Compound	Symmetry	Theory	Result	experiment
inverse spinel MgGa2O4	Imma, no. 74	r2SCAN	EFG Vzz (Mg) 0.52 ×10²¹ V/m²; quadrupole asymmetry parameter for magnesium 0.80; absolute value of eQV_zz/h at the magnesium nucleus 2.50 MHz; highest ν_NQR(Mg) 0.683 MHz	-
LiSrPd	P4/nmm	r2SCAN	reflectance at 450 nm 46 %; reflectance at 550 nm 44 %; reflectance at 633 nm 51 %; reflectance at 650 nm 52 %	-
rhombohedral Nb3V3Rh2	R32, no. 155	r2SCAN	mean net atomic charge of Nb from Bader analysis 0.57 e; mean net atomic charge of V from Bader analysis 0.70 e; mean net atomic charge of Rh from Bader analysis -1.90 e	-
triclinic Ag3Zn2Al3	P-1, no. 2	r2SCAN	bare intraband plasma frequency ħω_p 7.12 eV; minimum unscreened plasma energy over polarizations 6.30 eV; energy of the lowest-lying plasmon 13.09 eV; quasi-static Q_LSPR (−ε1/ε2) at 633 nm 1.3; absorptance averaged over the solar spectrum in the opaque limit 19 %; luminous transmittance of a 10 nm thick film 21 %	-
rhombohedral Ge2TeI2	R-3m, no. 166	HSE06	calculated VBM–CBM gap 1.64 eV	-
cubic ScZrFeRu	F-43m, no. 216	r2SCAN	L* 76; redness (a*) 3; CIELAB b* (+ yellow, − blue) 2; C* 4	-
Zn2PbAs2	P-3m1	r2SCAN	interband absorption onset energy 0.62 eV; absorptance averaged over the solar spectrum in the opaque limit 46 %; luminous transmittance of a 10 nm thick film 11 %; width of the hyperbolic region 0.00 eV; ⟨ε2^inter⟩ (800–2500 nm) 4.6	-
monoclinic BaTiSi2O7	C2, no. 5	r2SCAN	V/N 12.5 Å³ per atom	BaTiSi2O7 (P-1): volume 13.37 Å³/atom (295 K, diffraction)